When the Ta-W-Ni compound TaWNi$_6$ (space group P$\bar{6}$m2) is calculated with PET-OMat-S (machine-learned potential), the lowest Γ-point phonon frequency excluding acoustic modes (imaginary reported as negative) is 94.81 cm-1.

We ran SCAN on K$_3$SbTe$_4$ (space group I$\bar{4}$3m) and found that its electron effective mass is 0.42 mₑ.

When Cd7S4Se3 (space group R3m) is calculated with PET-OMAD-S+D3(BJ) (machine-learned potential), the elastic constant C$_{44}$ is 12.20 GPa, the Hill-averaged Poisson ratio is 0.390, the isotropic aggregate V$_P$ is 3.863 km s⁻¹, the polycrystalline shear wave velocity is 1.643 km s⁻¹ and the Debye temperature from elastic constants is 188.1 K.

When rock-salt LiCl (space group Fm-3m) (+1% biaxial strain in the (001) plane) is calculated with r2SCAN meta-GGA, the calculated smallest direct gap is 7.393 eV. Experiment gives unstrained LiCl (rock salt, Fm-3m) a band gap of 9.4 eV (mostly low-temperature values).

We ran SevenNet-0 (machine-learned potential) on Sr2LaTaO6 (space group P4/mmm) (remark: without LO-TO splitting) and found that its ω$_{max}$(Γ) is 792 cm-1.

When cadmium zinc selenide (CdZnSe$_2$) (space group P3m1) (-3% uniaxial strain along [1-100]) is calculated with GGA-PBEsol, the average transverse strain is 0.992 %.

We ran GGA-PBE on cadmium zinc oxide (CdZnO$_2$) (space group Cm) (-1% biaxial strain in the (001) plane) and found that its unit-cell parameter a is 12.52 Å, its unit-cell edge length b is 3.410 Å, its c-axis lattice parameter is 8.376 Å, its mass density is 6.024 g/cm3, its avg. NN distance r$_{NN}$ is 2.066 Å and its minimum first-shell distance around Cd is 2.167 Å.

We ran GGA-PBE on Cu$_2$Mn$_2$AsSb (space group P2$_1$/m) (-1.5% uniaxial strain along [100]) and found that its unit-cell parameter a is 6.308 Å, its unit-cell edge length b is 3.916 Å, its c-axis lattice parameter is 7.777 Å, its mass density is 7.497 g/cm3, its avg. NN distance r$_{NN}$ is 2.551 Å and its minimum first-shell distance around Sb is 2.663 Å.

When hafnium tungsten ruthenium nitride (Hf$_2$WRuN$_4$) (space group Pmmm) is calculated with SCAN, the average volume per atom is 10.7 Å3/atom.

We ran GGA-PBEsol on SnSi2Ge3 (space group Imm2) and found that its average volume per atom is 23.4 Å3/atom.

When gallium indium phosphide (Ga$_5$InP$_6$) (space group P3m1) is calculated with PET-OMat-S (machine-learned potential), the G$_{Hill}$ is 44.43 GPa, the E$_{VRH}$ is 110.5 GPa, the elastic constant C$_{11}$ is 136.8 GPa, the elastic constant C$_{12}$ is 42.14 GPa, the elastic constant C$_{13}$ is 34.12 GPa and the elastic constant C$_{33}$ is 152.8 GPa.

When the Mo-Rh compound Mo$_2$Rh$_3$ (space group P$\bar{3}$m1) (at 5 GPa) is calculated with GGA-PBEsol, the volume change is -1.726 %.

When RuNiAl4 (space group I4/mmm) (-0.5% biaxial strain in the (001) plane) is calculated with PET-OMat-S (machine-learned potential), the E$_{strain}$ is 0.699 meV per atom and the mean biaxial stress (tension positive) is -1.388 GPa.

When Li2HgPb (space group P63/mmc) (on the lattice of Li2MgPb) is calculated with PET-OMat-S (machine-learned potential) (remark: without LO-TO splitting), the ω$_{max}$(Γ) is 341 cm-1.

When Ge$_2$TeSe (space group Pmc2$_1$) is calculated with HSE06 hybrid DFT, the calculated band gap is 0.96 eV.

When bromellite (beryllium oxide) is calculated with PBE0, the calculated smallest direct gap is 10.07 eV. When it is measured, the band gap is 10.2 eV (bromellite).

We ran GGA-PBEsol on L12 Au3Ag (space group Pm-3m) (remark: doubtful) and found that its electronic density of states near the Fermi level (within about 0.2 eV) is 0.263 states/eV per atom and its mean Fermi velocity ⟨v$_F$⟩ is 10.03 10⁵ m/s.

We ran GGA-PBEsol on AlGaB$_2$N$_4$ (space group P$\bar{4}$2m) and found that its elastic constant C$_{33}$ is 516.6 GPa, its elastic constant C$_{44}$ is 215.2 GPa, its Hill-averaged Poisson ratio is 0.224, its empirically estimated Vickers hardness is 27.18 GPa, its isotropic aggregate V$_P$ is 10.71 km s⁻¹ and its polycrystalline shear wave velocity is 6.386 km s⁻¹.

We ran r2SCAN meta-GGA on Sc4GaN5 (space group R3m) and found that its average volume per atom is 13.9 Å3/atom.

When delafossite cuprous aluminate (space group R$\bar{3}$m) is calculated with AM05, the average volume per atom is 9.9 Å3/atom. Measurements on it find a volume of 10.04 Å³/atom (diffraction).

When Ge$_5$STe$_4$ (space group I4/mmm) is calculated with PET-MAD-S 1.6 (machine-learned potential), the average volume per atom is 25.4 Å3/atom.

When Sn$_3$CGe$_2$ (space group I$\bar{4}$m2) is calculated with PET-OMat-S (machine-learned potential), the elastic constant C$_{44}$ is 41.29 GPa.

When β-TaNO (space group P2$_1$/c) (-2.4% uniaxial strain along [001]) is calculated with r2SCAN meta-GGA, the electron effective mass is 0.90 mₑ.

We ran GGA-PBEsol on iron gallium telluride (FeGa$_2$Te$_4$) (space group P$\bar{4}$2m) (remark: not the ground state) and found that its average volume per atom is 29.1 Å3/atom.